Calculated properties

r2SCAN gives Cs2CrH5 in P4/mmm, tetragonal a calculated energy band gap of 2.55 eV.

r2SCAN predicts that LaFeSn in C2/m, monoclinic (no spin) has a mean atomic volume of 23.8 Å³/atom.

r2SCAN predicts that Li2AgF4 in I4/mmm, tetragonal has a calculated density of 4.01 g/cm^3, an energy above the convex hull of competing phases of 109 meV/atom and a cohesive energy of 3.64 eV atom⁻¹.

r2SCAN gives ZnCo(SeO3)2 in C2, monoclinic a calculated density of 3.85 g/cm^3, an energy above the convex hull of competing phases of 56 meV/atom and a cohesive energy of 3.87 eV atom⁻¹.

PBE predicts that Fe5Sc3O12 in P1 has an E_form of -2.04 eV atom⁻¹.

PBE0 predicts that Na2LiAlF6 in Fm-3m, cubic has a calculated direct band gap of 9.80 eV, a calculated density of 3.00 g/cm^3 and an energy above the convex hull of competing phases of 36 meV/atom.

r2SCAN gives Ca2CrNbO6 in P21/c, monoclinic a calculated density of 4.66 g/cm^3, an energy above the convex hull of competing phases of -36 meV/atom and a cohesive energy of 6.19 eV atom⁻¹.

As measured, LiAlSi2O6 (C2/c) has a volume of 9.76 Å³/atom (298 K, diffraction). r2SCAN gives LiAlSi2O6 in Fmm2, orthorhombic a mean atomic volume of 16.4 Å³/atom.

r2SCAN+rVV10 gives NbI4Cl in I4 a mean atomic volume of 38.4 Å³/atom.

r2SCAN gives CoFeVO4 in Imma, orthorhombic a mean atomic volume of 10.4 Å³/atom.

r2SCAN predicts that Lu2Co3Ir in P63/mmc, hexagonal (no spin) has an E_form of -0.32 eV atom⁻¹.

r2SCAN predicts that BaRuO4 in Cc, monoclinic has an E_form of -1.77 eV atom⁻¹.

PBE gives CsVI3 in P63/mmc, hexagonal a calculated direct band gap of 1.31 eV.

r2SCAN predicts that ScZr3As4 in P4/mmm, tetragonal has a mean atomic volume of 20.3 Å³/atom.

PBE predicts that Hf2Ni3Si4 in Cmce, orthorhombic has a magnetization M of 0.00 Bohr magnetons per atom.

r2SCAN predicts that Cs4BaU3O12 in Im-3, cubic has a mean atomic volume of 18.5 Å³/atom.